Calculations on Sn2Cu (I4/mcm) (at the lattice parameters of AgSn2) with HSE06 hybrid DFT yield a computed bandgap energy of 0.00 eV. With DFT (PBEsol), we obtain for InLaOTe2 (Pca21) (at the lattice parameters of LaGaOTe2) (remark: doubtful: the gap is so narrow that the bands may be crossed or inverted) a computed bandgap energy of 0.05 eV. With r2SCAN+SOC, we obtain for In2Ni3Ti (P4/mmm) a computed bandgap energy of 0.00 eV. Calculations on YAgSe2 (C2/m) (+1% biaxial strain in the (010) plane) with HSE06 hybrid DFT yield a computed direct band gap of 2.631 eV. With rVV10, we obtain for ordered TlGaSe1.5Te0.5 (R3m) (biaxially strained by +2.4% in the (0001) plane) a ΔE vs. the undeformed cell of 6.694 meV/atom and a mean in-plane stress (negative in compression) of 1.415 GPa. Measurements on InCuS2 (I-42d) find a volume of 21.04 Å³/atom (diffraction). With DFT-LDA, we obtain for CuAu-ordered InCuS2 an average volume per atom of 20.1 Å³/atom. Calculations on IrTi (Cmmm) with MACE-MPA-0 (machine-learned potential) yield a lowest optical-branch frequency at the BZ center (negative for an imaginary mode) of 81.61 cm^-1. With DFT (PBEsol), we obtain for Li4NCl (R-3m) (biaxially strained by -0.5% in the (0001) plane) a relative change in the (0001) interplanar spacing of 0.210 %.